Calculated properties

## EuTiO3 (space group Pm-3m)
HSE06 results
calculated E_gap: 0.62 eV

## MnO4W (space group I-4m2)
r²SCAN+U results
maximum local spin magnetic moment μ_spin within a sphere: 4.14 μ_B
expt.: MnO4W (P2/c): ordered moment 4.6 μB (for Mn, at a low temperature, by neutron powder diffraction, on a polycrystal)

## Hf3Ru5B2 (space group P4/mbm)
r2SCAN results
interband ε2 at 0.5 eV: 38
interband ε2 at 0.75 eV: 40
interband ε2 at 1 eV: 21
interband ε2 at 1.25 eV: 17
interband ε2 at 1.5 eV: 13
interband ε2 at 2 eV: 18

## Ga9Rh2 (space group P2_1/c)
r2SCAN results
average volume per atom: 16.3 Å³/atom
expt.: Ga9Rh2 (Pc): volume 16.40 Å³/atom (diffraction)